Computed values

Compound	Symmetry	Theory	Theoretical band gap [eV]	lab value
MnAs	Pnma, no. 62	GGA-PBE	0.00	MnAs (P63/mmc): band gap = 0 eV (a metal, no gap)